With SevenNet-0 (machine-learned potential), we obtain for orthorhombic InS (Pnnm) (+1.5% shear strain between [100] and [001]) (remark: doubtful: it relaxed to a cell whose proportions differ from the given one's by over 8%; without LO-TO splitting) a highest phonon wavenumber at q = 0 (without LO–TO splitting) of 279 1/cm. In experiments on unstrained InS (Pnnm), the highest zone-centre phonon is 317.6 cm⁻¹ (single crystal, 300 K, Raman scattering). Calculations on Cr4CN3 (Pm-3m) (at 7.5 GPa) with DFT-r2SCAN yield a net magnetization of 1.3 μB/atom.